According to r2SCAN+U, Al2Li2O5V (space group No. 12) has a volume of 8.5 Å³ per atom. As measured, LaTaO4 (P21/c) has a highest zone-centre phonon of 832 cm⁻¹ (polycrystal, 97.5% dense, infrared reflectivity fit). According to r2SCAN, harmonic, LaTaO4 (space group Cmc21) has a lowest optical phonon at Γ (negative if imaginary) by r2SCAN of 54 cm⁻¹, a highest phonon at Γ without the LO shift by r2SCAN of 828 cm⁻¹, a lowest phonon among the waves that double the cell (negative if imaginary) by r2SCAN of -23 cm⁻¹, a most imaginary phonon (negative, or 0 if there is none) by r2SCAN of -23 cm⁻¹ and a top of the phonon spectrum by r2SCAN of 901 cm⁻¹. According to r2SCAN meta-GGA, BaC3Si6Th2W6 (space group No. 65) has a formation energy of -0.33 eV per atom. At the r2SCAN+rVV10 level, Cs2SnTe4Zr (space group No. 57) shows a net magnetic moment of 0.00 μB per atom. At the r2SCAN meta-GGA level, Ca7O8Pb (space group No. 225) shows a volume of 14.3 Å³ per atom. At the r2SCAN+rVV10 level, the (001) facet of Be2HfTe2Zr (space group No. 11) shows a surface energy of 0.22 J/m². According to HSE06 hybrid DFT, Al5La5NO23Sc4SiY (space group No. 5) has a volume of 12.6 Å³ per atom. According to r2SCAN meta-GGA, Hf2O6Te (space group No. 4) has a volume of 13.2 Å³ per atom.